Simulation summary

HSE06 run on GeHg₂O₄ (Fddd) finished: calculated smallest direct gap = 2.551 eV
r2SCAN+D4 run on tetragonal BaO₂, +0.75% uniaxial strain along [110] finished: volume per atom = 16.5 Å3/atom; vs experimental value: unstrained BaO2 (I4/mmm): volume 16.33 Å³/atom (diffraction)
r2SCAN run on Te₃Y₂ (Fddd) finished: lowest zone-center optical phonon frequency (negative if imaginary) = 36.37 1/cm
r2SCAN run on CdSeTeZn (R3m) finished: unit-cell parameter a = 4.305 Å, cell parameter along the c axis = 21.49 Å, density ρ = 5.553 g/cm3, mean nearest-neighbour distance = 2.606 Å, mean separation ⟨d⟩ between zinc and its 4 closest neighbors = 2.591 Å
r2SCAN run on GeHf (P6₃/mmc), started as wurtzite finished: density ρ = 8.523 g/cm3, mean nearest-neighbour distance = 2.655 Å, unit-cell parameter a = 4.613 Å, cell parameter along the c axis = 5.309 Å, min. NN distance for Hf = 2.655 Å
LDA+U run on Ba₂F₂FeO₂ (I4/mmm) finished: total magnetic moment per atom = 0.57 μB per atom
PBEsol run on BaFMgSb (P4/nmm) (remark: without LO-TO splitting) finished: highest-frequency Γ mode without LO–TO splitting = 287 1/cm
r2SCAN run on 15R-CSi, +1.6% uniaxial strain along [11-20] finished: calculated E_gap = 2.15 eV; vs experimental value: unstrained CSi (15R, R3m): band gap 3.0 eV (indirect)